[the study of adsorption in HSE06+D4 (starting from r2SCAN's structures)] PdAu6 in R-3m, (0001) facet: E_ads(H) from HSE06+D4 = 0.05 eV, E_ads of CO (HSE06+D4) = -0.94 eV, E_ads(H) − E_ads(CO) (HSE06+D4) = 0.99 eV
[an estimate of Ce³⁺'s light (r2SCAN+U ΔSCF and a learned potential's force constants)] SrAlSiN3 in Pmc21: estimated ΔE_Stokes(Ce³⁺) = 0.38 eV, predicted full width at half maximum of each of the two Ce³⁺ emission sub-bands at 300 K = 247 meV
[HSE06, as a correction to r2SCAN+rVV10] chalcopyrite cadmium silicon arsenide, (110) facet: HSE06 depth of the valence band maximum below the vacuum level = 5.31 eV, electron affinity χ calculated with HSE06 = 3.99 eV; vs measured: CdSiAs2 (chalcopyrite, I-42d): electron affinity 3.85 eV
[DFT (r2SCAN)] Ba3(BO3)(PO4) in P6_3mc: computed band gap Eg = 3.86 eV
[DFT (r2SCAN)] GdIn in P4/mmm: shear modulus μ = 20 GPa, Young modulus = 54 GPa
[HSE06+D3] SnSe15O32 in Cm: computed band gap Eg = 4.30 eV
[DFT (r2SCAN)] barium disilicide in I4_1/amd: ΔEf = -0.38 eV per atom; vs measured: BaSi2 (Pnma): formation enthalpy -140 kJ/mol (powder, Knudsen effusion vapour pressures)
[hybrid DFT (HSE06)] orthorhombic tin monoselenide in Pnma: computed band gap Eg = 1.04 eV; vs measured: band gap 0.9 eV (orthorhombic)
[DFT (r2SCAN)] Ca3Pd4Si4 in Immm, (114) facet: electron work function = 3.91 eV
[G0W0@HSE06 with spin-orbit coupling] YIn7N8 in Cm, start: HSE06: computed band gap Eg = 1.36 eV
[r2SCAN+rVV10] Ag2HgGeTe2S2 in Fmm2: computed band gap Eg = 0.00 eV
[r2SCAN+rVV10] K3Mg2F7 in I4/mmm: shear modulus μ = 35 GPa, Young modulus = 89 GPa
[G0W0 with spin-orbit coupling] BaSr15Nb8O24N8 in Cm: computed band gap Eg = 1.76 eV
[DFT (r2SCAN)] MnGaAl2 in P4_2/mnm, Va_Mn⁰: total magnetic moment difference (cell with one vacancy minus perfect cell) = 2.49 μ_B
[DD-RSH-CAM with spin-orbit coupling] LiTa3O8 in C2/c: computed band gap Eg = 6.07 eV
[DFT (r2SCAN)] CaBe2N2 in I4/mcm: computed lowest direct bandgap = 3.02 eV